First-principles data

* Sn3SSe5, sheet: HSE03 calculated band gap 1.3 eV
* Sn₂GeZnO₄, two-dimensional structure: HSE06@PBE calculated band gap 3.4 eV
* MgZn₃Se₄ (No. 156), +1.5% (0001) biaxial strain: DFT-HSE06 calculated band gap 2.4 eV
* LuAuSSe (No. 109): r2SCAN+D3(BJ) calculated band gap 0.0 eV
* TaVO₄ (No. 113), spin-polarized, FM: DFT-PBE calculated band gap 0.0 eV
* ZrTi₄N₅ (No. 71), +2% (001) biaxial strain: LAK calculated band gap 0.0 eV
* Ga₂Al₂AsSb₃ (No. 160), under uniaxial strain of -2.25% in the [0001] direction, other dimensions fixed: B3LYP calculated band gap 1.4 eV
* HfSSe (No. 164): B3PW91 calculated band gap 1.3 eV
* AgCu₃Ni₂Sn₂ (No. 38), -3% (010) biaxial strain: DFT (LDA) calculated band gap 0.0 eV
* HfSi₃O₈ (No. 5): DFT-r2SCAN calculated band gap 5.8 eV
* Pt₃S₄Se₂ (No. 164), +3% (0001) biaxial strain: rVV10 calculated band gap 0.0 eV
* AuAgTe₄ (No. 13), under uniaxial strain of +1.5% in the [010] direction, other dimensions fixed: DFT-PBEsol calculated band gap 0.0 eV [lab value: unstrained AuAgTe4 (P2/c): band gap 0 eV (metallic, no gap)]
* SnSiGe₂ (No. 115), (001) biaxial strain, ε∥ = +2%, ε⊥ = 0: PBE0 (remark: doubtful: the run may have ended in a false, metastable or unconverged electronic or spin state) calculated band gap 0.4 eV
* In₄PSb₃ (No. 8): PBE+D3(BJ) calculated band gap 0.0 eV
* Si₃C (No. 31): GFN1-xTB (tight binding) calculated band gap 0.0 eV
* L11 NiCu, pressurized to 6 GPa: DFT (LDA) calculated band gap 0.0 eV
* CdGeAs₂ (No. 39), (100) biaxial strain, ε∥ = +1.6%, ε⊥ = 0: DFT-r2SCAN calculated band gap 0.0 eV [lab value: unstrained CdGeAs2 (I-42d): band gap 0.53 eV]
* ZrO₂ (No. 29): HSE06@PBE calculated band gap 5.9 eV [lab value: ZrO2 (phase not stated): band gap 5.8 eV (indirect)]
* TiRh (No. 221), lattice parameters set to FeRh values: optB88-vdW calculated band gap 0.0 eV [lab value: unstrained TiRh (phase not stated): band gap 0 eV (a metal, no gap)]
* Ta2WS6 (Cm): PW91 calculated band gap 0.0 eV
* GaAl3O6 (R3), +1.2% biaxial strain in the (0001) plane: DFT-PBEsol calculated band gap 4.2 eV [lab value: GaAl3O6 (alloy, R-3c): band gap 7.88 eV (film, XPS energy-loss onset)]
* GeSiN₂O (No. 8), +1.5% (001) biaxial strain: HSE06@PBE calculated band gap 5.2 eV
* Ta₃Nb₄N₇ (No. 107): TPSS calculated band gap 0.0 eV
* Ba2PbSnCl8 (P4mm): HSE06@PBE calculated band gap 4.0 eV
* Zn₅S₄Se (No. 160): r2SCAN0 calculated band gap 3.8 eV
* CaPbZr₂O₆ (No. 25): SCAN calculated band gap 3.6 eV
* HfTi2N2O (I4mm), -1.5% biaxial strain in the (001) plane: DFT (LDA) calculated band gap 0.0 eV
* Al2B2Sb3P (P-6m2): HSE03 calculated band gap 0.0 eV
* CaCdI₄ (No. 10): r2SCAN+D4 calculated band gap 2.8 eV
* Rb₂SnF₆ (No. 164): HSE06@PBE calculated band gap 7.5 eV
* 3C-SiC, +0.5% (001) biaxial strain: GW (G0W0 from PBE) calculated band gap 2.1 eV [lab value: unstrained SiC (3C, F-43m): band gap 2.39 eV]
* SnO (No. 36), pressurized to 2 GPa: HSE06@PBE calculated band gap 1.7 eV [lab value: SnO (P4/nmm) at ambient pressure: band gap 0.7 eV]